First-principles data

ordered WGe0.25Si1.75 (Pm, monoclinic), (001)-plane biaxial strain: +1.6% by DFT (r2SCAN) => density of states within about 0.4 eV of the Fermi level 0.125 states/eV per atom
Cd1 Mg1 O4 Zn2 (Cm, monoclinic) by DFT (PBEsol) => hole mass (harmonic mean over directions) 0.535 m_e
breithauptite (NiSb) (P63/mmc), +1% biaxial strain in the (0001) plane by DFT (PBEsol) => strain normal to the (0001) plane -0.884 %
ordered Sc0.75In0.25N (P4/mmm, tetragonal), -1% axial strain in the [100] direction by DFT (PBEsol) => energy relative to the unstrained cell 1.415 meV/atom, uniaxial stress, positive in tension -3.746 GPa
Ca1 S3 Ti1 (P4mm, tetragonal) by DFT (PBEsol) => volume 22.3 Å³/atom
Ba4 O10 Ti3 (Cmce, orthorhombic), -1.2% axial strain in the [010] direction by rigid-ion Morse (force field) => volume 13.8 Å³/atom
ordered W0.5Mo0.5S2 (P-6m2, hexagonal), applied [1-100]–[0001] shear of +3.6% by GFN1-xTB (tight binding) (remark: doubtful: it relaxed to a cell whose proportions differ from the given one's by over 8%) => theoretical band gap 0.93 eV [experimental value: unstrained W0.5Mo0.5S2 (alloy, P63/mmc): band gap = 1.4 eV (photoluminescence at ambient conditions)]
AlB2-type NbB2 (P6/mmm) by rev-vdW-DF2 => volume 9.3 Å³/atom
Ag1 Bi2 Cu2 Ni3 (Pmm2, orthorhombic), -2.4% axial strain in the [010] direction by MS2 => density of states within about 0.2 eV of the Fermi level 0.626 states/eV per atom
Ag1 In2 Sn1 (R3m, rhombohedral) by SevenNet-l3i5 (machine-learned potential) => volume 26.4 Å³/atom
Ag3 Cu3 Sn2 (Pmm2, orthorhombic) by DFT-LDA (remark: doubtful: it includes the strain energy of another functional's geometry) => formation energy 0.08 eV/atom
Cu3 In1 (Pm-3m, cubic) by DFT (PBE) => bulk modulus 110 GPa